Pb2ZrTiO6 [P4mm] by MACE-MPA-0 (machine-learned potential) -> single-crystal elastic constant C44 7.67 GPa, Voigt-Reuss-Hill Poisson ratio ν_VRH 0.351, polycrystalline longitudinal sound velocity 3.385 km s⁻¹, isotropic aggregate VS 1.623 km s⁻¹, θD^el 221.9 K
TaNb2WRu2 [P4mm, #99] by SevenNet-l3i5 (machine-learned potential) -> single-crystal elastic constant C44 47.60 GPa, Voigt-Reuss-Hill Poisson ratio ν_VRH 0.432, polycrystalline longitudinal sound velocity 4.347 km s⁻¹, isotropic aggregate VS 1.507 km s⁻¹, θD^el 200.4 K
Cd2HgS2Se [P3m1, #156] by PET-MAD-S 1.6 (machine-learned potential) -> single-crystal elastic constant C44 12.00 GPa
Fe2Co2PtNi [P4mm, #99] by MACE-MPA-0 (machine-learned potential) -> single-crystal elastic constant C44 128.5 GPa
InGaSb2 [P3m1, #156] by SevenNet-l3i5+D3(BJ) (machine-learned potential) -> single-crystal elastic constant C44 11.48 GPa, Voigt-Reuss-Hill Poisson ratio ν_VRH 0.347, HV (empirical estimate) 2.044 GPa, polycrystalline longitudinal sound velocity 3.211 km s⁻¹, isotropic aggregate VS 1.554 km s⁻¹, θD^el 164.3 K
PbCdSeTe [R3m, #160] by DFT-LDA -> single-crystal elastic constant C44 30.41 GPa
InGa2PAs2 [P3m1, #156] by DFT (PBE) -> single-crystal elastic constant C44 31.83 GPa, Voigt-Reuss-Hill Poisson ratio ν_VRH 0.249, HV (empirical estimate) 5.351 GPa, polycrystalline longitudinal sound velocity 4.659 km s⁻¹, isotropic aggregate VS 2.693 km s⁻¹, θD^el 305.9 K
PbGe3 [P63mc] by PET-OMat-S (machine-learned potential) -> single-crystal elastic constant C44 22.29 GPa, Voigt-Reuss-Hill Poisson ratio ν_VRH 0.272, polycrystalline longitudinal sound velocity 3.496 km s⁻¹, isotropic aggregate VS 1.958 km s⁻¹, θD^el 212.0 K
LaEuO3 [P3m1] by MACE-MPA-0 (machine-learned potential) -> single-crystal elastic constant C44 50.63 GPa, Voigt-Reuss-Hill Poisson ratio ν_VRH 0.342, polycrystalline longitudinal sound velocity 4.602 km s⁻¹, isotropic aggregate VS 2.258 km s⁻¹, θD^el 300.1 K
Sn2PbSi [P3m1, #156] by PET-MAD-S 1.6 (machine-learned potential) -> single-crystal elastic constant C44 15.55 GPa, Voigt-Reuss-Hill Poisson ratio ν_VRH 0.319, polycrystalline longitudinal sound velocity 3.347 km s⁻¹, isotropic aggregate VS 1.726 km s⁻¹, θD^el 180.0 K
YHg [Pm-3m] by r2SCAN meta-GGA -> single-crystal elastic constant C44 39.95 GPa, Voigt-Reuss-Hill Poisson ratio ν_VRH 0.316, polycrystalline longitudinal sound velocity 3.474 km s⁻¹, isotropic aggregate VS 1.801 km s⁻¹, θD^el 204.0 K
BaAu2Se2 [I4/mmm] by DFT (PBEsol) -> single-crystal elastic constant C44 11.36 GPa, Voigt-Reuss-Hill Poisson ratio ν_VRH 0.388, polycrystalline longitudinal sound velocity 3.022 km s⁻¹, isotropic aggregate VS 1.294 km s⁻¹, θD^el 152.2 K
TiVSi2 [R-3m, #166] by PET-MAD-S 1.6 (machine-learned potential) -> single-crystal elastic constant C44 112.6 GPa, Voigt-Reuss-Hill Poisson ratio ν_VRH 0.296, polycrystalline longitudinal sound velocity 6.982 km s⁻¹, isotropic aggregate VS 3.756 km s⁻¹, θD^el 503.8 K
HgSnSeTe [P4/mmm, #123] by PET-MAD-S 1.6 (machine-learned potential) -> single-crystal elastic constant C44 14.12 GPa
HgMnSeTe [P3m1] by MACE-MPA-0 (machine-learned potential) -> single-crystal elastic constant C44 11.77 GPa, Voigt-Reuss-Hill Poisson ratio ν_VRH 0.342, polycrystalline longitudinal sound velocity 3.028 km s⁻¹, isotropic aggregate VS 1.486 km s⁻¹, θD^el 157.2 K
wurtzite InAs [P63mc] by PET-MAD-S 1.6 (machine-learned potential) -> single-crystal elastic constant C44 22.57 GPa, Voigt-Reuss-Hill Poisson ratio ν_VRH 0.294, HV (empirical estimate) 4.055 GPa, polycrystalline longitudinal sound velocity 4.076 km s⁻¹, isotropic aggregate VS 2.201 km s⁻¹, θD^el 239.7 K; vs experimental value: InAs (F-43m): Poisson's ratio = 0.28 (polycrystal), Knoop hardness = 4.22 GPa, longitudinal speed of sound = 4.35 km/s, transverse speed of sound = 2.35 km/s; InAs (sphalerite, F-43m): Debye temperature = 249 K (0 K)
PbSiGe2 [P-4m2, #115], on the lattice of SnSiGe2 by PET-OMAD-S (machine-learned potential) -> single-crystal elastic constant C44 29.79 GPa
TaCrMo4N6 [P3m1] by PET-OMat-S (machine-learned potential) -> single-crystal elastic constant C44 254.9 GPa, Voigt-Reuss-Hill Poisson ratio ν_VRH 0.248, polycrystalline longitudinal sound velocity 7.670 km s⁻¹, isotropic aggregate VS 4.441 km s⁻¹, θD^el 682.0 K
Sc2YAlO6 [R3, #146] by MACE-MPA-0 (machine-learned potential) -> single-crystal elastic constant C44 77.44 GPa, Voigt-Reuss-Hill Poisson ratio ν_VRH 0.301, polycrystalline longitudinal sound velocity 8.003 km s⁻¹, isotropic aggregate VS 4.269 km s⁻¹, θD^el 623.4 K
fluorite-type nickel disilicide by rVV10 -> single-crystal elastic constant C44 63.91 GPa
WMoTe4 [P-6m2, #187] by LDA+SOC -> single-crystal elastic constant C44 26.28 GPa, Voigt-Reuss-Hill Poisson ratio ν_VRH 0.174
δ-WN [P-6m2] by PET-OMat-S (machine-learned potential) -> single-crystal elastic constant C44 87.30 GPa
TaWMo3Cu [R3m, #160] by MACE-MPA-0 (machine-learned potential) -> single-crystal elastic constant C44 69.42 GPa
B1 germanium carbide by DFT (PBEsol) -> single-crystal elastic constant C44 136.4 GPa, Voigt-Reuss-Hill Poisson ratio ν_VRH 0.236, polycrystalline longitudinal sound velocity 7.114 km s⁻¹, isotropic aggregate VS 4.181 km s⁻¹, θD^el 634.8 K